First-principles data

YScSeS [Pm]
functional: r2SCAN
theoretical band gap: 0.0 eV

PtIn2 [Fm-3m], -2.4% biaxial strain in the (111) plane
functional: LDA
theoretical band gap: 0.0 eV

LuBiO₄ [C2/c], on the lattice of ScBiO4
functional: MVS
theoretical band gap: 1.8 eV

Ga3AlN4 [Cm]
functional: TASK
theoretical band gap: 1.4 eV
lab value: Ga3AlN4 (alloy, P63mc): band gap 3.95 eV (film, 106 nm, 300 K, spectroscopic ellipsometry)

B2 PdIn, -0.8% uniaxial strain along [110]
functional: HSE06
theoretical band gap: 0.0 eV
lab value: unstrained PdIn (B2, Pm-3m): band gap 0 eV (a metal, no gap)

CoNiP [P4/nmm]
functional: r2SCAN+rVV10
theoretical band gap: 0.0 eV

CaZn₃Te₄ [Pm]
functional: HSEsol+SOC
theoretical band gap: 1.6 eV

Ba₃SrI₄Br₄ [Pm]
functional: HSE06
theoretical band gap: 4.5 eV

In3Ge [I4/mmm], on the lattice of In3Sn
functional: LDA
theoretical band gap: 0.0 eV

Y2Mn2IrRuGe4 [C222]
functional: LDA
theoretical band gap: 0.0 eV

ZnAgAsO₄ [Cmcm]
functional: HSE06
theoretical band gap: 2.4 eV

TaCuAg [P4/nmm]
functional: HSE12
theoretical band gap: 0.0 eV

LaNiZnGe₂ [I4̄m2], on the lattice of LaPdZnGe2
functional: HSE06
theoretical band gap: 0.0 eV

SrMgPtGe2 [I-4m2], +2.25% biaxial strain in the (001) plane, other dimensions held
functional: HSE12
theoretical band gap: 0.0 eV

BeZnPb2As4 [I-42m]
functional: r2SCAN+SOC
theoretical band gap: 0.0 eV

CsMgAuS₂ [Cmme]
functional: DD-PBE0
theoretical band gap: 3.6 eV